First-principles data

Formula & Symmetry & System & Functional & Result & experiment \\
\hline
chromium manganese gallium carbide (CrMnGaC) & No. 160 & - & DFT (r2SCAN) & mass density 6.68 g cm⁻³; ΔE vs. competing phases 44 meV per atom; crystal binding energy relative to isolated atoms 4.39 eV/atom; DOS(E$_F$) 0.30 per eV per atom & - \\
AlB2-type MgB$_2$ & - & - & DFT (r2SCAN) & volume per atom 10 Å³/atom & volume 9.68 Å³/atom (diffraction) \\
Bi2CuO2I3 & P4/nmm & gap: HSE06, wavelength: 589, thickness: 500 & r²SCAN+rVV10 with independent particles and HSE06's gap & independent-particle electronic dielectric constant 6.50 & - \\
manganese germanide (Mn$_4$Ge) & No. 87 & - & DFT (r2SCAN) & magnetic moment 0.0 Bohr magnetons per atom & - \\
KC$_2$N$_3$ & No. 8 & - & DFT (r2SCAN) & volume per atom 13 Å³/atom & KC2N3 (P21/c): volume 15.18 Å³/atom (diffraction) \\
thallium bromide (TlBr) & No. 109 & - & vdW-DF-cx & volume per atom 35 Å³/atom & TlBr (Pm-3m): volume 31.52 Å³/atom (diffraction) \\
dolomite-type BaSnB$_2$O$_6$ & - & - & DFT (r2SCAN) & mass density 4.80 g cm⁻³; ΔE vs. competing phases -22 meV per atom; crystal binding energy relative to isolated atoms 6.08 eV/atom & - \\
thallium iron bromide (TlFeBr$_4$) & No. 52 & - & r²SCAN+rVV10 & mass density 4.95 g cm⁻³; ΔE vs. competing phases -43 meV per atom; crystal binding energy relative to isolated atoms 3.01 eV/atom & - \\
La$_3$RbO$_4$F$_2$ & No. 164 & - & r²SCAN+rVV10 & E$_f$ -3.7 eV/atom & - \\
r-BS & R-3m & start: r²SCAN & GW (G₀W₀@r²SCAN) & calculated band gap E$_g$ 3.5 eV & optical gap 3.1 eV (rhombohedral (r-BS), powder, absorption onset at 400 nm, p-type, UV-vis absorption) \\
sodium manganese palladium oxide (Na$_3$Mn$_4$Pd$_8$O$_{24}$) & No. 12 & - & r²SCAN+U & volume per atom 14 Å³/atom & - \\
lanthanum manganese oxide (LaMnO$_3$) & No. 15 & - & r²SCAN+U & mass density 6.64 g cm⁻³; DOS(E$_F$) 0.05 per eV per atom & LaMnO3 (Pnma): density 6600 kg/m³ (298 K, from lattice constants) \\